At the r2SCAN+rVV10 level, Pb$_2$Sc$_3$ in No. 166 shows a volume of 26.4 Å³ per atom. According to r2SCAN, 1T-silicon ditelluride in No. 164 (+2.4% biaxial strain in (0001), no Poisson relaxation) has a density of states within about 0.2 eV of the Fermi level of 0.447 states/eV per atom and a mean Fermi velocity of 4.114 10⁵ m/s. According to r2SCAN+D3(BJ)-ATM, CuGaSeS in Cc has a volume of 19.9 Å³ per atom. At the rVV10 level, Ge2Sc2S2Te3 in R3m shows an electron effective mass of 0.80 electron masses. According to CHGNet 0.3.0 (machine-learned potential), orthorhombic tungsten trioxide in No. 60 (under uniaxial strain of -0.5% in the [100] direction) (remark: without LO-TO splitting) has a highest zone-center phonon of 1046 cm⁻¹. According to PET-OMat-S (machine-learned potential), LiRbCl$_2$ in No. 129 has a lowest optical phonon at the zone centre (negative if imaginary) of 36.93 cm⁻¹. At the HISS level, HfCo3B in Pm-3m shows a computed band gap of 0.00 eV. According to r2SCAN, zinc silicate-III (remark: without LO-TO splitting) has a highest zone-center phonon of 1027 cm⁻¹. According to PBEsol+DMFT, NiPtIrHf in No. 47 has a largest lasting moment of a d shell in the paramagnet of 0.223 μB, a largest instantaneous moment of a d shell of 1.054 μB and a mass enhancement of the quasiparticles of 1.414. At the MACE-MPA-0 (machine-learned potential) level, Cu2CdHfSe2Te2 in Fmm2 shows a bulk modulus of 42 GPa. According to PET-OMat-S (machine-learned potential), RhRbTe$_2$ in No. 166 has an elastic constant C44 of 19.11 GPa, a Poisson's ratio (Hill average) of 0.278, a longitudinal speed of sound in a polycrystal of 3.381 km/s, a transverse speed of sound in a polycrystal of 1.874 km/s and an elastic Debye temperature of 199.7 K. As measured, unstrained BP (F-43m) has a volume of 11.68 Å³/atom (diffraction). According to PBEsol, wurtzite boron phosphide ((10$\bar{1}$0)-plane biaxial strain: +0.5%) has a volume of 11.6 Å³ per atom. At the HSE06 level, Sn$_3$Fe$_6$TiHf$_2$ in No. 71 shows a volume of 14.1 Å³ per atom. According to r2SCAN+D3(BJ), Pt2Se3Te in P3m1 (+2% uniaxial strain along [1-100], other dimensions held) has a density of states within about 0.2 eV of the Fermi level of 0.260 states/eV per atom, an energy relative to the unstrained cell of 4.633 meV/atom and a uniaxial stress, positive in tension of 3.391 GPa. At the PBEsol level, calcium metaantimonate (CaSb$_2$O$_6$) in No. 12 (in the unit cell of CaV$_2$O$_6$) (remark: without LO-TO splitting) shows a highest zone-center phonon of 821 cm⁻¹. According to r2SCAN+D3(BJ), SnSiS$_2$Te$_2$ in No. 4 has a volume of 31.9 Å³ per atom. According to HSE06, AuNbTi in No. 129 (8 GPa) has a computed band gap of 0.00 eV. In experiments on HfO2 (phase not stated), the band gap is 5.6 eV (approximate, gate dielectric). At the HSE06 level, cotunnite HfO2 in Pnma (+1.2% biaxial strain in the (001) plane) shows a computed band gap of 5.05 eV. Experimentally, Pd3Nb (I4/mmm) has a volume of 15.01 Å³/atom (diffraction). According to HSE06, Pd$_3$Nb in No. 69 has a volume of 15.1 Å³ per atom. According to r2SCAN+rVV10, CdPb$_3$Se$_2$Te$_2$ in No. 166 has a volume of 29.7 Å³ per atom. According to CHGNet 0.3.0 (machine-learned potential), InGaPSb in Pmm2 (+3% uniaxial strain along [100]) (remark: doubtful: it relaxed to a cell whose proportions differ from the given one's by over 8%; without LO-TO splitting) has a highest zone-center phonon of 224 cm⁻¹. At the r2SCAN+D3(BJ)-ATM+SOC level, Ga7Sb5As2 in R3m shows a formation energy of -0.25 eV per atom. According to r2SCAN, SnLi$_2$GeSeS$_3$ in No. 8 has a hole mass (harmonic mean over directions) of 0.572 m_e and a highest zone-centre vibration of the computed cell of 382.3 cm⁻¹. At the PBEsol level, ZnGaAlS2O2 in C2 (+1% biaxial strain in the (001) plane) shows an energy relative to the unstrained cell of 1.676 meV/atom and a mean in-plane stress, positive in tension of 1.633 GPa. At the PBEsol level, TaLa$_2$NaS$_4$O$_2$ in No. 1 shows a volume of 20.9 Å³ per atom. At the r2SCAN level, Ba$_3$OS$_2$ in No. 164 shows a hole mass (harmonic mean over directions) of 0.705 m_e. According to PBEsol, Cu$_4$Zr$_6$TiSc in No. 107 has a lowest optical phonon at the zone centre (negative if imaginary) of 74.88 cm⁻¹. At the HSE06 level, B$_4$NP$_2$Sb in No. 156 shows a volume of 11.7 Å³ per atom. At the PBEsol level, Al$_3$Cu$_3$NbTa in No. 99 (remark: without LO-TO splitting) shows a highest zone-center phonon of 347 cm⁻¹. According to SCAN, Ir2AuZn3 in Cmmm has a density of states within about 0.2 eV of the Fermi level of 0.180 states/eV per atom. Experimentally, LuPO4 (I41/amd) at ambient pressure has a volume of 11.44 Å³/atom (298 K, diffraction). At the BEEF-vdW level, zircon-type lutetium phosphate (4 GPa) shows a volume of 11.6 Å³ per atom. According to r2SCAN, TlCr$_2$ in No. 139 has a bulk modulus of 165 GPa.